Simulation summary

crystal	symmetry	system	method	volume [Å³ per atom]	measured
In₂SbAsS₆Se₂	P1	-	r2SCAN	28.5	-
MgGeO₃	P2₁/m	at a pressure of 1 GPa	r2SCAN+D3(BJ)	11.7	MgGeO3 (C2/c) at ambient pressure: volume = 10.88 Å³/atom (293 K, diffraction)